In4AlAs5 (space group I-4m2, #119), -2.4% [100] uniaxial strain / r2SCAN meta-GGA / strain-induced change in total energy 4.404 meV atom⁻¹ / uniaxial stress (+ tensile, − compressive) -2.142 GPa
ZrGe2SiO8 (space group Pmmm, #47) / SevenNet-l3i5 (machine-learned potential) / V/N 10.3 Å³/atom
RuNiCo3 (space group I4mm, #107), fixed RuNiAl3 cell / DFT (PBE) / direction-averaged ρλ 10.66 10⁻¹⁶ Ω m² / ab-plane ρ × λ 10.54 10⁻¹⁶ Ω m² / ρ0 × λ (∥ c) 10.92 10⁻¹⁶ Ω m²
Ge11Si (space group P3m1, #156) / r2SCAN+D3(BJ) / formation energy 0.01 eV per atom
SrSnTi2O6 (space group P4/mmm, #123), at 8 gigapascals / DFT (PBE) / V/N 11.8 Å³/atom
SiGe (space group P21/m), -1.2% biaxial strain in the (001) plane / DFT (PBEsol) (remark: doubtful: the gap is so narrow that the bands may be inverted) / electron effective mass m* 0.27 mₑ
beta-SiC, +1.5% isotropic strain within the (110) plane / GFN1-xTB (tight binding) / V/N 11.5 Å³/atom [experimental value: unstrained SiC (F-43m): volume 10.35 Å³/atom (diffraction)]
MnInGaO4 (space group R3m, #160) / DFT (PBE) (remark: not the ground state) / net spin moment 0.70 μB/atom
NiAs-type RhBi (space group P63/mmc) / r2SCAN meta-GGA (remark: doubtful: differences from other cells or methods may come from unequal k-meshes, smearings or other settings) / lowest ω_opt(Γ) (< 0 if imaginary) 99.36 cm^-1
Pt4Pb3Si3 (space group P-6m2, #187) / r2SCAN+rVV10 / D(E) averaged from about 0.2 eV below to about 0.2 eV above EF 0.437 states/eV per atom
Ba2ZrTiO6 (space group P4/mmm, #123), under uniaxial strain of -1.5% in the [001] direction, other dimensions fixed / DFT (PBEsol) / average nearest-neighbor distance ⟨dNN⟩ 2.157 Å / shortest O–neighbor distance in the first coordination shell 1.907 Å / first-shell O bond distance (max.) 2.092 Å
Ni2PF (space group R-3m, #166) / DFT (PBEsol) / D(E) averaged from about 0.2 eV below to about 0.2 eV above EF 0.373 states/eV per atom / mean carrier speed at the Fermi energy 2.395 10⁵ m/s
SnSi4C2Ge3 (space group Cm, #8), +2% [001] uniaxial strain / DFT (PBE) / lattice constant a 12.41 Å / lattice parameter b 3.577 Å / c 9.152 Å / crystallographic density Dx 4.455 g cm⁻³ / average nearest-neighbor distance ⟨dNN⟩ 2.117 Å / shortest Sn–neighbor distance in the first coordination shell 2.251 Å
BaSrV4O8 (space group P2_1, #4) / PBE+U / V/N 16.5 Å³/atom
Mn2PCl (space group P-6m2, #187) / DFT-LDA / maximum spin magnetic moment on a single atom 4.038 μB
Sc2Ge2Te5 (space group P-3m1, #164), +0.5% [11-20] uniaxial strain / rev-vdW-DF2 / lattice constant a 4.171 Å / c 17.03 Å / crystallographic density Dx 5.632 g cm⁻³ / average nearest-neighbor distance ⟨dNN⟩ 2.916 Å / shortest Te–neighbor distance in the first coordination shell 2.843 Å / first-shell Te bond distance (max.) 3.069 Å
SiSnO4 (space group Pmn2_1, #31) / SevenNet-0 (machine-learned potential) / V/N 10.2 Å³/atom
TlBiSeTe (space group R3m), -3% biaxial strain in the (0001) plane / DFT (PBEsol) / lattice constant a 4.237 Å / c 23.50 Å / crystallographic density Dx 8.451 g cm⁻³ / average nearest-neighbor distance ⟨dNN⟩ 3.032 Å / shortest Se–neighbor distance in the first coordination shell 2.969 Å / first-shell Se bond distance (max.) 3.120 Å
La3FeAl2O9 (space group P4/mmm, #123), at 4 gigapascals / DFT (PBEsol) (remark: doubtful: the k-mesh, or the interpolation on it, may be too coarse) / net spin moment 0.16 μB/atom
TaVC2 (space group P4/mmm) / DFT (PBE) / formation energy -0.53 eV per atom
HfZrMo4N6 (space group P312, #149), under biaxial strain of +1% in the (0001) plane, other dimensions fixed / r2SCAN meta-GGA / D(E) averaged from about 0.4 eV below to about 0.4 eV above EF 0.307 states/eV per atom / strain-induced change in total energy 4.566 meV atom⁻¹ / average of the two in-plane principal stresses (tension taken as positive) 6.686 GPa
ScGe2SbS5 (space group P3m1), +2% biaxial strain in the (0001) plane / SCAN (remark: doubtful) / hole effective mass mh* harmonically averaged over directions 0.910 mₑ
KYTiTaO6 (space group P4mm, #99) / PBE+D3(BJ) / D(E) averaged from about 0.2 eV below to about 0.2 eV above EF 0.281 states/eV per atom
Zr6AlSiC4 (space group P-6m2, #187) / MACE-MPA-0 (machine-learned potential) / formation energy -0.78 eV per atom